HSE06@PBE run on SiP2O7 (space group P63/m, No. 176), -1% biaxial strain parallel to (0001) finished: calculated min. direct gap = 8.204 eV
HSE06@PBE run on InAl3P2As2 (space group Pmm2), +0.8% uniaxial strain along [100] finished: calculated min. direct gap = 2.065 eV
DFT (PBEsol) run on B1 TiC finished: average volume per atom = 9.9 Å³/atom [lab value: volume 10.13 Å³/atom (diffraction)]
DFT-LDA run on Pt4S4Te3Se, free-standing 2D crystal (remark: doubtful) finished: valence band maximum below the vacuum level = 5.13 eV
MACE-MPA-0 (machine-learned potential) run on ZnTiO3 (space group C2/m, No. 12) finished: incompressibility = 110 GPa
DFT (PBEsol) run on La2PbSnS6 (space group P21/c), -1.2% uniaxial strain along [100] finished: electronic density of states near the Fermi level (within about 0.4 eV) = 0.215 states/eV per atom, strain energy per atom = 0.536 meV per atom, uniaxial stress σ (positive in tension) = -0.546 GPa
DFT (PBEsol) run on Mn3S2Se (space group I-4m2, No. 119), ferromagnetic (100) planes stacked antiferromagnetically finished: magnetization M = 0.00 Bohr magnetons per atom
MACE-MPA-0+D3(BJ) (machine-learned potential) run on Mo2SSe3 (space group P-6m2, No. 187), -1.5% biaxial (0001) strain at constant perpendicular cell length finished: strain energy per atom = 7.301 meV per atom, average in-plane normal stress (+ tensile, − compressive) = -4.136 GPa
SevenNet-l3i5 (machine-learned potential) run on WMoSe3Te (space group P3m1) (remark: doubtful: it includes the strain energy of another functional's geometry) finished: formation energy per atom = -0.49 eV per atom
r2SCAN meta-GGA run on Ba3ZrHf2O9 (space group P4/mmm, No. 123) (remark: doubtful: it includes the strain energy of another functional's geometry) finished: formation energy per atom = -3.63 eV per atom
DFT (PBE) run on Hg4SSeTe2 (space group P3m1, No. 156) finished: average volume per atom = 32.8 Å³/atom
EAM (force field) run on gamma-TiCu (space group P4/nmm, No. 129), pressure: 8 GPa finished: frequency of the lowest Γ-point optical mode (negative values denote imaginary frequencies) = 184.5 cm-1
GFN1-xTB (tight binding) run on Al3GaAs4 (space group P3m1, No. 156) finished: incompressibility = 65 GPa
PET-OMAD-S+D3(BJ) (machine-learned potential) run on Sn3Se2S4 (space group P-1, No. 2) finished: average volume per atom = 21.9 Å³/atom
DFT (PBEsol) run on MnCr2O4 (space group F-43m), -1% biaxial strain in the (001) plane finished: calculated bandgap = 0.52 eV [lab value: unstrained MnCr2O4 (Fd-3m): band gap 2.5 eV (single crystal, 10 K, optical conductivity onset from reflectivity)]
DFT (PBEsol) run on MgCdNF (space group P3m1, No. 156), +3% biaxial strain parallel to (0001) (remark: without LO-TO splitting) finished: highest phonon wavenumber at q = 0 (without LO–TO splitting) = 547 cm-1
PET-OMat-S (machine-learned potential) run on MoIrCuAl6 (space group I4mm, No. 107) finished: VRH shear modulus G = 29.85 GPa, Hill Young's modulus EH = 81.84 GPa, C11 = 123.3 GPa, C12 = 102.0 GPa, C13 = 88.78 GPa, C33 = 146.4 GPa
PBE+D3(BJ) run on Al4AsSb3 (space group Amm2, No. 38) finished: conduction-band effective mass = 0.12 m₀
DFT (PBEsol) run on Ba2CaTi3O9 (space group Cmmm, No. 65) finished: frequency of the lowest Γ-point optical mode (negative values denote imaginary frequencies) = -155.5 cm-1
DFT (PBEsol) run on MgTaNbO6 (space group P-421m, No. 113), +1.5% biaxial strain parallel to (100) finished: c = 9.303 Å, D_calc = 6.311 g/cm³, average nearest-neighbor distance = 1.996 Å, shortest Mg nearest-neighbour distance = 2.081 Å, longest Mg bond length in the first coordination shell = 2.135 Å, out-of-plane strain normal to (100) = -1.695 %
r2SCAN meta-GGA run on PtPdSi (space group P-43m, No. 215) (remark: doubtful: it includes the strain energy of another functional's geometry) finished: formation energy per atom = -0.71 eV per atom
DFT (PBE) run on NaNbS2 (space group P63/mmc, No. 194), +3% biaxial (10-10) strain at constant perpendicular cell length (remark: without LO-TO splitting) finished: highest phonon wavenumber at q = 0 (without LO–TO splitting) = 385 cm-1
r2SCAN meta-GGA run on PdSe2, free-standing 2D crystal finished: valence band maximum below the vacuum level = 5.60 eV
DFT (PBE) run on VCrSe2 (space group C2/m, No. 12), +1% biaxial strain parallel to (001) finished: cell parameter a = 6.300 Å, lattice parameter b = 3.904 Å, c = 5.944 Å, D_calc = 5.930 g/cm³, average nearest-neighbor distance = 2.581 Å, shortest Se nearest-neighbour distance = 2.566 Å